Simulation summary

Hg3Zn5Se8 [P3m1] / PET-OMat-S (machine-learned potential) / shear modulus (Hill average): 20.71 GPa / Young's modulus (Hill average): 54.39 GPa / elastic constant C11: 74.55 GPa / elastic constant C12: 36.49 GPa / elastic constant C13: 30.21 GPa / elastic constant C33: 94.76 GPa
SrPbO2 [P4/mmm] / MACE-MPA-0 (machine-learned potential) / lowest optical phonon at the zone centre (negative if imaginary): -184.3 cm⁻¹
RbCdNiF6 [Imma] / PBE+U / largest spin moment on one atom: 1.050 μB
Ge2BiSbTe5 [R3m] / optB88-vdW / lowest optical phonon at the zone centre (negative if imaginary): 22.48 cm⁻¹
TeSMo2O12 [I4mm] / PBE / formation energy: -1.20 eV per atom
WMoO6 [P21] / PBE / volume: 14.4 Å³ per atom
RuCoTi2Si8 [P2/m] / PBE / volume: 15.3 Å³ per atom
In3Ga4AlS8 [P3m1] / LDA / hole mass (harmonic mean over directions): 0.337 m_e
K3NaCrCl6 [R-3m], pressure: 8 GPa / LDA / magnetic moment: 0.36 μB per atom
LaYRu6Si4 [Pmmm] / PBEsol / longest distance from Si to its first shell of neighbours: 2.424 Å
ZnGeN2 [R3m], +1.5% shear deformation between [11-20] and [1-100] / SevenNet-l3i5 (machine-learned potential) (remark: without LO-TO splitting) / highest zone-center phonon: 755 cm⁻¹; vs lab value: unstrained ZnGeN2 (Pna21): highest zone-centre phonon 785.9 cm⁻¹ (single crystal, polarized micro-Raman)
SnPbSSe [Pm] / B3PW91 / calculated smallest direct gap: 1.770 eV
MgCuH3F [Amm2] / PET-MAD-S 1.6 (machine-learned potential) (remark: without LO-TO splitting) / highest zone-center phonon: 1437 cm⁻¹
Ta2O5 [Pmmn], [010] axis strained uniaxially by +2.25% / PBEsol / lattice constant a: 3.797 Å / lattice constant b: 13.31 Å / lattice constant c: 3.865 Å / density: 7.514 g/cm³ / mean distance to the nearest neighbour: 1.941 Å / shortest distance from Ta to its first shell of neighbours: 1.920 Å; vs lab value: unstrained Ta2O5 (phase not stated): density 8.2 g/cm³ (given as specific gravity)
D019 YAl3 [P63/mmc] / LDA / lowest optical phonon at the zone centre (negative if imaginary): 131.8 cm⁻¹
Li2TaNbO6 [I4mm], (001) in-plane biaxial strain of +0.75% / PET-OMat-S+D3(BJ) (machine-learned potential) / volume: 12.8 Å³ per atom
TiSn2HfO8 [P-1] / PBEsol / electron effective mass: 1.00 electron masses
AgHF2 [R-3m] / PBE+D4 / static dielectric constant: 8.0
NbMo2WS8 [P-6m2] / LDA (remark: doubtful: it includes the strain energy of another functional's geometry) / formation energy: -1.11 eV per atom
BaSrO2 [R-3m] / PBE / calculated smallest direct gap: 2.589 eV
Y2C2IBr, 2D slab, +3% in-plane uniaxial strain perpendicular to the shortest lattice vector, other dimensions fixed / PBE (remark: doubtful: the k-mesh, or the interpolation on it, may be too coarse) / density of states within about 0.2 eV of the Fermi level: 0.332 states/eV per atom
Fe2CoZn7O10 [P1] / r2SCAN / magnetic moment: 0.15 μB per atom
MoSeTe [P-6m2] / r2SCAN+rVV10 / electron effective mass: 0.69 electron masses
Sc3AlN4 [P4/mmm] / LDA / volume: 10.3 Å³ per atom